Experiment gives GaP (F-43m) a volume of 20.24 Å³/atom (diffraction). We ran optB88-vdW on gallium(III) phosphide and found that its volume is 20.9 Å³ per atom.